Computed values

Task: estimate the r²SCAN+SOC result for Y2ZnGe3 [P-6m2].
Answer: theoretical band gap 0.00 eV

Task: estimate the r²SCAN+D3(BJ) result for Sc2GeSe4 [R-3m] (remark: without LO-TO splitting).
Answer: highest zone-center phonon frequency 293 cm⁻¹

Q: What does r2SCAN meta-GGA give for RbAsS2 [Cc]?
A: The lowest optical phonon at the zone centre (negative if imaginary) is 30.73 cm⁻¹, the mean electronic relative permittivity is 3.939 and the long-wavelength refractive index (mean over directions) is 1.985.

Task: estimate the HSE06 hybrid DFT result for ScPb2NbO6 [Amm2].
Answer: theoretical smallest direct gap 3.853 eV
In the lab, ScPb2NbO6 (alloy, Pm-3m) shows a band gap of 3.2 eV (optical absorption edge).

Q: What does RS-DDH give for cristobalite-type PNO [I212121] (-1.6% [100] uniaxial strain)?
A: The theoretical smallest direct gap is 8.610 eV.

Task: estimate the HSE06 hybrid DFT result for VW3 [P4/mmm].
Answer: elastic constant C13 190.4 GPa, elastic constant C33 519.8 GPa, elastic constant C44 109.9 GPa, Poisson's ratio (Hill average) 0.312, longitudinal speed of sound in a polycrystal 5.350 km/s and transverse speed of sound in a polycrystal 2.795 km/s

Task: estimate the MACE-MPA-0 (machine-learned potential) result for YNbS4 [C2/c] (remark: without LO-TO splitting).
Answer: highest zone-center phonon frequency 366 cm⁻¹

Q: What does r2SCAN meta-GGA give for SrMg3S4 [P4/mmm]?
A: The volume is 20.6 Å³ per atom.

Q: What does HSE06 hybrid DFT give for Zn2Ga2Sn2Sb5P [C2]?
A: The volume is 29.2 Å³ per atom.

Q: What does HSE06 hybrid DFT give for TiAu5 [Cmmm] (P = 20 GPa)?
A: The density of states within about 0.2 eV of the Fermi level is 0.332 states/eV per atom, the spin polarisation near the Fermi level is 6.80 % and the largest spin moment on one atom is 0.874 μB.

Task: estimate the r2SCAN meta-GGA result for AgCuAlIn3 [I212121].
Answer: volume 21.0 Å³ per atom

Q: What does DFT (PBEsol) give for Na3AuTe2 [R-3c]?
A: The formation energy is -0.70 eV per atom.

Task: estimate the DFT (PBEsol) result for ScRhCuAl [F-43m].
Answer: formation energy -0.68 eV per atom

Q: What does HSE06+D3 give for zirconium disulphide [P63mc] (+3% [11-20] uniaxial strain)?
A: The lowest optical phonon at the zone centre (negative if imaginary) is 15.62 cm⁻¹.

Task: estimate the SG4 result for yttrium indate [Pnma] (+1.5% shear, axes [001] and [010]).
Answer: mean electronic relative permittivity 4.627 and long-wavelength refractive index (mean over directions) 2.151

Q: What does PET-OMat-S (machine-learned potential) give for Sc2InAlN4 [P4mm]?
A: The formation energy is -1.12 eV per atom.